Calculated properties

Calculations on hexagonal ZnLiAs in P6₃/mmc with WC yield an enthalpy of formation of -0.40 eV atom⁻¹.
Calculations on monoclinic Nb₃Ta₃As₃Sb₂P in C2 (-2.25% biaxial strain in the (001) plane) with HSE06 yield a volume of 17.5 Å3/atom.
Calculations on cubic Al₄As₃Bi in P4̄3m with PBEsol (remark: without LO-TO splitting) yield a highest Γ-point phonon frequency of 374 cm^-1.
With MACE-MPA-0+D3(BJ) (machine-learned potential), we obtain for cubic GeF₄ in I4̄3m a volume of 17.5 Å3/atom. As measured, it has a volume of 16.50 Å³/atom (diffraction).
Calculations on orthorhombic AlInB₂SbP₃ in Pmm2 with HSE06 yield a volume of 18.4 Å3/atom.
With PET-OMat-S (machine-learned potential), we obtain for trigonal Cd₃Ni₂ in P3̄m1 a C44 of 26.83 GPa, a Hill-averaged Poisson ratio of 0.373, a longitudinal sound velocity vl (polycrystalline) of 3.723 km/s, an isotropic aggregate VS of 1.677 km/s and a Debye temperature (elastic) of 215.0 K.
With r²SCAN, we obtain for SrSn4Se5 in Immm (-1% uniaxial strain along [010]) a maximum first-shell Sr–neighbour separation r_max of 3.108 Å and a mean lateral strain ε_lat of 0.093 %.
Calculations on tetragonal CuZr₂Hf in P4/mmm with r²SCAN yield a mass per unit volume of 8.817 g/cm3, a mean nearest-neighbor separation of 2.928 Å, an a-axis lattice constant of 3.171 Å, a c lattice constant of 7.950 Å and a mean bond length between the Cu site and its 12 nearest neighbours of 2.961 Å.
With MACE-MPA-0 (machine-learned potential), we obtain for tetragonal Lu₂Ba₃O₇ in I4/mmm an enthalpy of formation of -2.92 eV atom⁻¹.
With MS-B86bl, we obtain for monoclinic BiLaRbKSe₄ in P2/m a theoretical direct gap Eg,dir of 2.032 eV.
Calculations on NbAuB in P-62m with MS1 yield a theoretical E_gap of 0.00 eV.
Calculations on rhombohedral In₄Se₃S in R3m (+1% uniaxial strain along [11-20]) with rVV10 yield a volume of 29.9 Å3/atom.
With PBEsol, we obtain for tetragonal In₃AsSb₂ in P4̄m2 (remark: without LO-TO splitting) a highest Γ-point phonon frequency of 200 cm^-1.
With r²SCAN, we obtain for rhombohedral SnPb₃S₄ in R3̄m (at 8 GPa) a ΔV/V0 of -10.52 %.
With PBEsol, we obtain for orthorhombic TaInO₄ in Cmmm (+4.5% biaxial strain in the (001) plane, other dimensions held) an E_strain of 52.43 meV/atom and an average of the two in-plane principal stresses (tension taken as positive) of 14.05 GPa.
Calculations on orthorhombic ZnMg₃O₄ in Cmmm with SCAN0 yield a theoretical E_gap of 6.50 eV.
With r2SCAN+rVV10, we obtain for CaLaCu in Cmcm an enthalpy of formation of -0.07 eV atom⁻¹.
Calculations on rhombohedral BaCaSe₂ in R3̄m with PBEsol yield a volume of 30.0 Å3/atom.
Calculations on Sc3SiTe2 in Immm with rev-vdW-DF2 yield a volume of 23.7 Å3/atom.
Calculations on hexagonal CuNaS in P6₃/mmc with vdW-DF2 yield a GH of 17.97 GPa, a Hill-averaged Young's modulus of 46.89 GPa, a C11 of 102.8 GPa, a C12 of 54.15 GPa, a C13 of 13.97 GPa and a C33 of 43.16 GPa.
With LDA, we obtain for monoclinic Pt₂NbGe₃ in Pm a N(E) within ~0.2 eV of EF of 0.427 states/eV per atom.
Calculations on K2Li2TiS4 in C222 with PBEsol (remark: without LO-TO splitting) yield a highest Γ-point phonon frequency of 506 cm^-1.
Calculations on triclinic Ga₂Al₂PAs₂Sb in P1 with SevenNet-0+D3(BJ) (machine-learned potential) yield a volume of 23.3 Å3/atom.
Calculations on monoclinic YSbS₄ in P2/m with rVV10 yield a volume of 24.6 Å3/atom.
With WC, we obtain for hexagonal NbKS₂ in P6̄m2 a hole eff. mass (directional harmonic avg.) of 0.513 m_0.
With r²SCAN, we obtain for monoclinic Zn₆S₂Te₃Se in Cm an electron effective mass of 0.16 m_0.
With PBEsol, we obtain for tetragonal Y₂SiMoO₈ in I4̄ a frequency of the lowest Γ-point optical mode (negative values denote imaginary frequencies) of 85.67 cm^-1, an average high-frequency dielectric constant of 4.759, a long-wavelength refractive index n∞ averaged over polarisation directions of 2.182 and a birefringence Δn (ne − no) of -0.096.
With HSE06, we obtain for AlMo5 in Cmmm a K0 of 245 GPa.
Calculations on tetragonal PtCu₂Ni in P4/mmm with TPSS yield a volume of 12.3 Å3/atom.
With PET-OMAD-S (machine-learned potential), we obtain for rhombohedral SnAg₅ in R32 (+1.2% biaxial strain in the (10-10) plane) a volume of 17.7 Å3/atom.
With PBEsol, we obtain for orthorhombic NiHf₂Si₂ in Immm (on the lattice of Hf2PdSi2) a N(E) within ~0.2 eV of EF of 0.712 states/eV per atom.
Calculations on rhombohedral FeNaS₃ in R3̄ (-2% biaxial strain in the (0001) plane) with PBEsol (remark: without LO-TO splitting) yield a highest Γ-point phonon frequency of 456 cm^-1.